{"formula": "CdTeMoO6", "sg": "P-421m", "measured": "a = 5.284, c = 9.059 Å (powder X-ray diffraction), density = 5.682 g/cm³ (tetragonal, calculated from X-ray cell)", "xc": "PBE+D3(BJ)", "lattice constant a [Å]": 5.297, "lattice constant c [Å]": 9.077, "density [g/cm³]": 5.632, "mean distance to the nearest neighbour [Å]": 1.878, "mean spacing of the layers [Å]": 9.077}
{"formula": "Ge2BiSb3Te8", "sg": "Cm", "case": "sheet, 2 layers", "xc": "optB88-vdW", "remark": "doubtful: the gap is so narrow that the bands may be crossed or inverted", "calculated band gap [eV]": 0.0}
{"formula": "Al2 Ni1", "sg": "Immm", "case": "(001) surface, 16.0 Å thick layer", "xc": "PBE", "surface energy [J/m²]": 1.6}
{"formula": "B4N3As", "sg": "Pmm2", "case": "Zn substituting for B (next to 3 N), 1 in 16", "xc": "revTPSS", "density of states within about 0.4 eV of the Fermi level [states/eV per atom]": 0.035}
{"formula": "Fe9Co7", "sg": "Pm-3m", "xc": "PBEsol", "density of states within about 0.4 eV of the Fermi level [states/eV per atom]": 0.682, "spin polarisation near the Fermi level [%]": -37.09, "largest spin moment on one atom [μB]": 2.726}
{"formula": "Cd2 Hg1 S1 Te2", "sg": "Imm2", "xc": "SCAN", "remark": "doubtful: the gap is so narrow that the bands may be inverted", "hole mass (harmonic mean over directions) [m_e]": 0.076}
{"formula": "wurtzite gallium mononitride", "sg": "P63mc", "case": "boron atom occupying a gallium lattice site, substituted fraction x = 1/18", "measured": "undoped GaN (2H, P63mc): band gap = 3.4 eV", "xc": "HSE06@PBE", "calculated widest gap near the Fermi level [eV]": 3.323, "calculated gap between filled and empty levels [eV]": 3.323}
{"formula": "Sb2Se3", "sg": "Pnma", "case": "sheet, 2 layers", "measured": "Sb2Se3 (Pnma): electron affinity = 4.15 eV", "xc": "LDA", "electron affinity [eV]": 4.3}
{"formula": "Fe1 Li1 S1 Se1", "sg": "P3m1", "case": "(11-20) surface, 8.8 Å thick layer", "xc": "r2SCAN", "remark": "doubtful", "density of states within about 0.2 eV of the Fermi level [states/eV per atom]": 0.529}
{"formula": "In2PAs", "sg": "P-4m2", "case": "neutral P vacancy, 32-atom cell, from the pure elements", "xc": "PET-MAD-S 1.6 (machine-learned potential)", "formation energy [eV]": 2.6}
{"formula": "BaScGa8", "sg": "C2/m", "xc": "MACE-MPA-0 (machine-learned potential)", "volume [Å³ per atom]": 21}
{"formula": "Fe1 H1 Se2", "sg": "Pnnm", "case": "(010) surface, 5.9 Å thick layer", "xc": "PBE", "surface energy [J/m²]": 0.2}